First-principles data

formula; symmetry; case; method; result; expt.
LaVF6; Cmme; -; PBE+U; "lattice parameter along the a axis 7.436 angstrom; unit-cell edge length b 10.28 angstrom; unit-cell parameter c 5.451 angstrom"; -
Ni2PtFe; Pmmm, no. 47; -; DFT (PBE); "lattice parameter along the a axis 2.642 angstrom; unit-cell edge length b 3.565 angstrom; unit-cell parameter c 5.304 angstrom; ρ_calc 12.24 g/cm^3; avg. NN distance rNN 2.536 angstrom"; -
Mg2GeSiN4; P21; -1% biaxial strain in the (010) plane; DFT (PBEsol); "lattice parameter along the a axis 5.336 angstrom; unit-cell edge length b 5.105 angstrom; unit-cell parameter c 6.485 angstrom; ρ_calc 3.861 g/cm^3; avg. NN distance rNN 1.845 angstrom; shortest bond length from Si to its first coordination sphere 1.745 angstrom"; -
NbTiSr2O6; P4/mmm, no. 123; -2% (001) biaxial strain; DFT (PBE); "lattice parameter along the a axis 3.926 angstrom; unit-cell parameter c 8.101 angstrom; ρ_calc 5.478 g/cm^3; avg. NN distance rNN 2.127 angstrom; shortest bond length from Ti to its first coordination sphere 1.963 angstrom; largest Ti–ligand distance in the first coordination shell 2.015 angstrom"; -
BaPbO3; Imma; +1.6% biaxial strain in the (001) plane; DFT (PBE); "lattice parameter along the a axis 6.231 angstrom; unit-cell edge length b 8.817 angstrom; unit-cell parameter c 6.149 angstrom; ρ_calc 7.719 g/cm^3; avg. NN distance rNN 2.323 angstrom; shortest bond length from O to its first coordination sphere 2.219 angstrom"; "BaPbO3 (Imma): a = 6.007, b = 8.476, c = 6.063 Å (diffraction, on the paper's own axes); unstrained BaPbO3 (perovskite type): density = 8.352 g/cm³ (X-ray cell volume)"
Pb2ZrHfO6; P4/mmm; at 6 GPa; DFT (PBE); "lattice parameter along the a axis 5.830 angstrom; unit-cell parameter c 4.122 angstrom; ρ_calc 9.246 g/cm^3; avg. NN distance rNN 2.228 angstrom; shortest bond length from Hf to its first coordination sphere 2.053 angstrom; largest Hf–ligand distance in the first coordination shell 2.061 angstrom"; -
CuAg3Cl2Br2; R-3m, no. 166; pressure: 4 GPa; DFT (PBE); "lattice parameter along the a axis 3.819 angstrom; unit-cell parameter c 38.76 angstrom; ρ_calc 6.286 g/cm^3; avg. NN distance rNN 2.704 angstrom; shortest bond length from Ag to its first coordination sphere 2.754 angstrom; largest Ag–ligand distance in the first coordination shell 2.827 angstrom"; -
CrWSi4; Cmmm, no. 65; +1.6% (001) biaxial strain; DFT (LDA); "lattice parameter along the a axis 4.499 angstrom; unit-cell edge length b 7.763 angstrom; unit-cell parameter c 4.394 angstrom; ρ_calc 7.534 g/cm^3; avg. NN distance rNN 2.531 angstrom; shortest bond length from Si to its first coordination sphere 2.504 angstrom"; -
In2BiLaO6; R32, no. 155; -; DFT (PBEsol); "lattice parameter along the a axis 5.868 angstrom; unit-cell parameter c 13.94 angstrom; ρ_calc 8.070 g/cm^3; avg. NN distance rNN 2.178 angstrom"; -
GeBiSb3Te7; P3m1; +1.5% biaxial strain in the (0001) plane; rev-vdW-DF2; "lattice parameter along the a axis 4.390 angstrom; unit-cell parameter c 23.35 angstrom; ρ_calc 6.561 g/cm^3; avg. NN distance rNN 3.060 angstrom; shortest bond length from Sb to its first coordination sphere 3.042 angstrom; largest Sb–ligand distance in the first coordination shell 3.211 angstrom"; -
Ni6Pd; Immm, no. 71; +0.8% (010) biaxial strain; DFT (PBEsol); "lattice parameter along the a axis 2.548 angstrom; unit-cell edge length b 3.423 angstrom; unit-cell parameter c 17.82 angstrom; ρ_calc 9.797 g/cm^3; avg. NN distance rNN 2.448 angstrom; shortest bond length from Ni to its first coordination sphere 2.427 angstrom"; -
K; Im-3m; at 2 GPa; DFT (PBE); "lattice parameter along the a axis 4.764 angstrom; ρ_calc 1.201 g/cm^3; avg. NN distance rNN 4.126 angstrom; shortest bond length from K to its first coordination sphere 4.126 angstrom; largest K–ligand distance in the first coordination shell 4.126 angstrom; relative change in volume ΔV/V0 -26.67 %"; "K (bcc, Im-3m) at ambient pressure: a = 5.25 Å; K (cubic, Im-3m) at ambient pressure: density = 862 kg/m³, or 0.862 g/cm³ (298 K)"
HfMoN2; P-6; -; DFT (PBE); "lattice parameter along the a axis 5.273 angstrom; unit-cell parameter c 5.859 angstrom; ρ_calc 10.68 g/cm^3; avg. NN distance rNN 2.070 angstrom; shortest bond length from Mo to its first coordination sphere 2.002 angstrom; largest Mo–ligand distance in the first coordination shell 2.184 angstrom"; -
Al2BiLaO6; I-42m, no. 121; +2.4% (001) biaxial strain; DFT (r2SCAN); "lattice parameter along the a axis 5.453 angstrom; unit-cell parameter c 7.472 angstrom; ρ_calc 7.442 g/cm^3; avg. NN distance rNN 2.024 angstrom; shortest bond length from O to its first coordination sphere 1.868 angstrom; largest O–ligand distance in the first coordination shell 1.949 angstrom"; -
Al2PAs; R3m, no. 160; -0.5% axial strain in the [0001] direction; DFT (PBEsol); "lattice parameter along the a axis 3.944 angstrom; unit-cell parameter c 19.20 angstrom; ρ_calc 3.078 g/cm^3; avg. NN distance rNN 2.388 angstrom; shortest bond length from Al to its first coordination sphere 2.363 angstrom; largest Al–ligand distance in the first coordination shell 2.449 angstrom"; -
Ti2SO; Imm2; +2% uniaxial strain along [100]; DFT (PBEsol); "lattice parameter along the a axis 3.045 angstrom; unit-cell edge length b 6.066 angstrom; unit-cell parameter c 5.290 angstrom; ρ_calc 4.887 g/cm^3; avg. NN distance rNN 2.255 angstrom; shortest bond length from O to its first coordination sphere 2.224 angstrom"; -
NaKO; F-43m, no. 216; -; DFT (PBE); "lattice parameter along the a axis 6.104 angstrom; ρ_calc 2.281 g/cm^3; avg. NN distance rNN 2.643 angstrom"; -
MoWSe4; P-6m2, no. 187; +2% (0001) biaxial strain; rev-vdW-DF2; "lattice parameter along the a axis 3.368 angstrom; unit-cell parameter c 12.94 angstrom; ρ_calc 7.781 g/cm^3; avg. NN distance rNN 2.556 angstrom; shortest bond length from Mo to its first coordination sphere 2.553 angstrom; largest Mo–ligand distance in the first coordination shell 2.553 angstrom"; -
SnSi3C2Ge2; Pmm2; +3% biaxial strain in the (001) plane; DFT (r2SCAN); "lattice parameter along the a axis 3.235 angstrom; unit-cell edge length b 8.057 angstrom; unit-cell parameter c 5.279 angstrom; ρ_calc 4.493 g/cm^3; avg. NN distance rNN 2.104 angstrom; shortest bond length from Ge to its first coordination sphere 2.391 angstrom"; -
VO2(B); -; -1% axial strain in the [100] direction; DFT (PBEsol); "lattice parameter along the a axis 11.76 angstrom; unit-cell edge length b 3.716 angstrom; unit-cell parameter c 6.329 angstrom; ρ_calc 4.161 g/cm^3; avg. NN distance rNN 1.804 angstrom; shortest bond length from O to its first coordination sphere 1.700 angstrom"; "VO2 (C2/m): a = 12.03, b = 3.69, c = 6.42 Å (powder, on the paper's own axes); unstrained VO2 (VO2(B), C2/m): density = 4.05 g/cm³"
Pb2Cs2Cl3Br3; Pmmm, no. 47; -; DFT (PBEsol); "lattice parameter along the a axis 5.595 angstrom; unit-cell edge length b 5.900 angstrom; unit-cell parameter c 11.52 angstrom; ρ_calc 4.481 g/cm^3; avg. NN distance rNN 3.087 angstrom"; -
Cd4NiNd; Cmcm, no. 63; -; DFT (PBE); "lattice parameter along the a axis 4.285 angstrom; unit-cell edge length b 16.33 angstrom; unit-cell parameter c 7.675 angstrom"; -
GaInAsSb; Pmm2, no. 25; -; DFT (PBE); "lattice parameter along the a axis 4.359 angstrom; unit-cell edge length b 4.392 angstrom; unit-cell parameter c 6.233 angstrom; ρ_calc 5.304 g/cm^3; avg. NN distance rNN 2.626 angstrom"; -
AlCo4Si4; P4/mmm, no. 123; -; DFT (PBE); "lattice parameter along the a axis 8.897 angstrom; unit-cell parameter c 2.670 angstrom"; -
Pb4Sn3Se7; R-3m; +2% biaxial strain in the (0001) plane; DFT (LDA); "lattice parameter along the a axis 4.313 angstrom; unit-cell parameter c 70.93 angstrom; ρ_calc 7.575 g/cm^3; avg. NN distance rNN 2.996 angstrom; shortest bond length from Se to its first coordination sphere 2.974 angstrom; largest Se–ligand distance in the first coordination shell 3.036 angstrom"; -
NiMn6Y3C2; P6_3/mmc, no. 194; -; DFT (PBE); "lattice parameter along the a axis 5.227 angstrom; unit-cell parameter c 14.23 angstrom"; -
Al3GaIn2N6; P3m1, no. 156; -; DFT (PBE); "lattice parameter along the a axis 3.281 angstrom; unit-cell parameter c 16.15 angstrom; ρ_calc 5.120 g/cm^3; avg. NN distance rNN 1.949 angstrom; shortest bond length from Ga to its first coordination sphere 1.945 angstrom; largest Ga–ligand distance in the first coordination shell 1.999 angstrom"; -
C15 Ni2Ca; -; pressure: 1.5 GPa; DFT (PBE); "lattice parameter along the a axis 7.164 angstrom; ρ_calc 5.689 g/cm^3; avg. NN distance rNN 2.679 angstrom; average distance from the Ni site to its 6 nearest neighbors 2.533 angstrom"; Ni2Ca (cubic Laves phase, Fd-3m) at ambient pressure: a = 7.251 Å (powder, X-ray diffraction)
W2GdCsO8; C2/c, no. 15; -; PBE+U; "lattice parameter along the a axis 11.14 angstrom; unit-cell edge length b 10.92 angstrom; unit-cell parameter c 7.562 angstrom; conventional unit cell angle β 130.2 °"; -
AlB3N4; P-6m2; -; rev-vdW-DF2; "lattice parameter along the a axis 2.710 angstrom; unit-cell parameter c 13.50 angstrom; ρ_calc 2.233 g/cm^3; avg. NN distance rNN 1.565 angstrom"; -
SnMg14Sb; Amm2, no. 38; -2.4% (001) biaxial strain; DFT (PBEsol); "lattice parameter along the a axis 9.841 angstrom; unit-cell edge length b 6.632 angstrom; unit-cell parameter c 10.81 angstrom; ρ_calc 2.734 g/cm^3; avg. NN distance rNN 3.066 angstrom; shortest bond length from Sn to its first coordination sphere 3.072 angstrom"; -
MgGeO3; C2/m, no. 12; -1.5% (001) biaxial strain; DFT (PBEsol); "lattice parameter along the a axis 10.88 angstrom; unit-cell edge length b 2.904 angstrom; unit-cell parameter c 6.518 angstrom; ρ_calc 4.828 g/cm^3; avg. NN distance rNN 1.860 angstrom; shortest bond length from Ge to its first coordination sphere 1.731 angstrom"; unstrained MgGeO3 (ilmenite, R-3): density = 4.97 g/cm³